ZrSe3 (P21/m, No. 11) / rVV10 / mean atomic volume 24.8 Å³/atom; vs measured: volume = 23.74 Å³/atom (diffraction)
Hf2TiNi4Ge4 (Immm), neutral Ti-on-Ni antisite, 33-atom cell, from the pure elements / SevenNet-l3i5 (machine-learned potential) / energy of formation 0.69 eV
AlAg4Au (Cmmm, No. 65), (1 0 0) surface, thickness t = 7.8 Å / mBEEF / DOS within ~0.2 eV of E_F 0.370 states/eV per atom
GaBr2, (001) film, with a thickness of about 10 Å / r2SCAN+rVV10 / E_vac − E_VBM 6.94 eV
spinel V2FeO4, Cd substitutional on vanadium, substituted fraction x = 1/8 / PBEsol / substitution energy 2.61 eV
Sc2BiSbO8 (Cmmm), (010) surface, 6.9 Å film / r2SCAN+D3(BJ)-ATM / E_vac − E_VBM 7.78 eV
WLa2O6 (P21/c, No. 14), neutral O vacancy defect (site 1 of 3), relative to the pure elements, supercell of 36 atoms / HSE06 / energy of formation 5.58 eV
SnIn2Ag5 (Pmmm, No. 47) / PET-OMAD-S (machine-learned potential) / Hill-averaged shear modulus G_H 11.69 GPa / VRH-averaged elastic modulus E 33.49 GPa / Voigt-Reuss-Hill Poisson ratio ν_VRH 0.432